{"formula": "InYAlN3", "sg": "P21", "xc": "RPBE", "remark": "doubtful", "harmonic mean of the directional hole effective masses [m0]": 1.947}
{"formula": "Ga2Al5As7", "sg": "C2", "case": "C2 ordering, 48% unlike pairs", "xc": "BLYP", "harmonic mean of the directional hole effective masses [m0]": 0.198}
{"formula": "SiSe2 (silicon(IV) selenide)", "sg": "P6222", "xc": "PBEsol", "lowest q = 0 optical phonon frequency ν_opt (minus sign if imaginary) [cm⁻¹]": -28.59}
{"formula": "brucite MgH2O2", "sg": "P-3m1", "xc": "GW (G0W0 from PBE)", "theoretical band gap E_g [eV]": 7.43}
{"formula": "ordered Ga0.5In0.5Sb", "sg": "Cm", "xc": "PBE", "density [g/cm3]": 6.732, "nearest-neighbor distance averaged over all atoms [Å]": 2.919, "length of lattice vector a [Å]": 6.527, "unit-cell parameter b [Å]": 5.714, "lattice parameter c [Å]": 6.443, "β (conventional cell) [degrees]": 118.5}
{"formula": "epsilon-indium(II) selenide", "sg": "P-6m2", "xc": "optB86b-vdW", "cell volume per atom [Å^3/atom]": 29.7}
{"formula": "CaBaHfZrO6", "sg": "Pm", "case": "ε = +3% along [100], all other strain components zero", "xc": "r²SCAN", "nearest-neighbor distance averaged over all atoms [Å]": 2.154, "shortest O nearest-neighbour distance [Å]": 2.010, "maximum distance from O to its first-shell neighbors [Å]": 2.264}
{"formula": "Cd3PBi", "sg": "Pmm2", "xc": "PET-OMAD-S (machine-learned potential)", "E_f [eV/atom]": 0.10}
{"formula": "Cd3SeTe2", "sg": "Cm", "case": "+1% [001] uniaxial strain", "xc": "PBE0@PBE", "theoretical min. direct gap [eV]": 1.944}
{"formula": "CO2 (carbon dioxide)", "sg": "P6222", "xc": "PBE", "theoretical band gap E_g [eV]": 6.30}
{"formula": "InAlO3", "sg": "R-3c", "xc": "PBE+D3", "electron effective mass [m0]": 0.27}
{"formula": "CsCl-type CsBr", "sg": "Pm-3m", "observed": "band gap = 7.3 eV", "xc": "GW (G0W0 from PBE)", "theoretical band gap E_g [eV]": 6.50}
{"formula": "Heusler MnFe2Al", "sg": "Fm-3m", "xc": "MACE-MPA-0 (machine-learned potential)", "longitudinal acoustic velocity (polycrystalline average) [km/s]": 6.518, "transverse acoustic velocity v_T in polycrystalline form [km/s]": 3.549, "elastic Debye temperature θ_D [K]": 520.1}
{"formula": "SnGe4Te5", "sg": "Cm", "case": "+2.4% biaxial strain in the (001) plane, other dimensions held", "xc": "r²SCAN", "remark": "doubtful", "strain energy [meV atom⁻¹]": 9.801}
{"formula": "PbO (lead monoxide)", "case": "nanosheet", "xc": "r²SCAN", "ionization potential [eV]": 5.00}
{"formula": "B2 WMo", "sg": "Pm-3m", "xc": "PBE", "cell volume per atom [Å^3/atom]": 16.0}
{"formula": "WCoSi2", "sg": "P4/mmm", "xc": "PBE", "E_f [eV/atom]": -0.10}
{"formula": "MoP (molybdenum monophosphide)", "sg": "P-6m2", "case": "-2.25% equibiaxial strain in (0001), other strain components zero", "observed": "unstrained MoP (P-6m2): highest zone-centre phonon = 409 cm⁻¹ (single crystal, Raman at room temperature)", "xc": "PBE", "remark": "without LO-TO splitting", "highest Γ-point phonon frequency [cm⁻¹]": 429}
{"formula": "rock-salt lead(II) telluride", "observed": "highest zone-centre phonon = 25.81 cm⁻¹ (rocksalt, single crystal, 100 K, inelastic neutron scattering)", "xc": "PBEsol", "remark": "without LO-TO splitting", "highest Γ-point phonon frequency [cm⁻¹]": 45}
{"formula": "rock-salt tin(II) sulfide", "observed": "SnS (alpha): bulk modulus = 36.6 GPa", "xc": "optB88-vdW", "bulk modulus K [GPa]": 57}
{"formula": "Co2Pd2Si3Ge", "sg": "Pm", "xc": "PET-OMat-S (machine-learned potential)", "VRH shear modulus G [GPa]": 67.92, "aggregate Young's modulus Y (VRH) [GPa]": 178.3, "polycrystalline Poisson's ratio ν (Hill average)": 0.313, "longitudinal acoustic velocity (polycrystalline average) [km/s]": 5.830, "transverse acoustic velocity v_T in polycrystalline form [km/s]": 3.042, "elastic Debye temperature θ_D [K]": 422.6}
{"formula": "La5Ni2Al3", "sg": "Cmcm", "xc": "PBE", "E_f [eV/atom]": -0.40}
{"formula": "Na2TaSbO6", "sg": "R-3", "xc": "r²SCAN", "harmonic mean of the directional hole effective masses [m0]": 2.598}
{"formula": "Zr3Se2S4", "sg": "P-1", "case": "-0.5% equibiaxial strain in (001)", "xc": "TASK", "remark": "doubtful", "electron effective mass [m0]": 0.62}